Cd3Se2Te (P3m1); HSE06@PBE; calculated E_g 0.84 eV
IrPtAu2 (#187); r2SCAN; calculated E_g 0.00 eV
PtAgCu3 (R3m), +2.4% biaxial strain in the (11-20) plane; PBE; calculated E_g 0.00 eV
YGaN2 (#156); GW (G0W0@PBE); calculated E_g 1.64 eV
HfSnO4 (Pmn21), at 20 GPa; HSEsol; calculated E_g 5.11 eV
Hf2Nb2VC5 (#160); PBEsol; calculated E_g 0.00 eV
tetragonal PbTiO3 (P4mm), at 10 GPa; PBE0; calculated E_g 3.38 eV
Pb4ZrO6 (#167); PBE; calculated E_g 1.46 eV
VAg3 (#221), +1% uniaxial deformation along [111]; PBEsol; calculated E_g 0.00 eV
Sc3AlIn2N6 (#157); PBE0; calculated E_g 3.49 eV
2H-tungsten(IV) telluride; B3PW91; calculated E_g 1.72 eV [measured: WTe2 (6-layer polytype, Pmn21): band gap 0.03 eV (film, doped, 2 layers, 10 K, ARPES)]
ordered Hf0.8Zr0.2O2 (#12); HSE06@PBE; calculated E_g 5.60 eV
TaMo (Pm-3m), +1.5% biaxial strain in the (111) plane; revPBE; calculated E_g 0.00 eV
MnNi2Ge (#225), lattice parameters set to MnNi2Sb values; r2SCAN; calculated E_g 0.00 eV
cubic strontium tin oxide, +1% uniaxial deformation along [111]; LDA; calculated E_g 0.73 eV [measured: unstrained SrSnO3 (orthorhombic perovskite, Pnma): band gap 4.27 eV (indirect)]
Ga2AsSb (Pmm2); SCAN; calculated E_g 0.00 eV [measured: GaAs0.5Sb0.5 (alloy, F-43m): band gap 0.81 eV]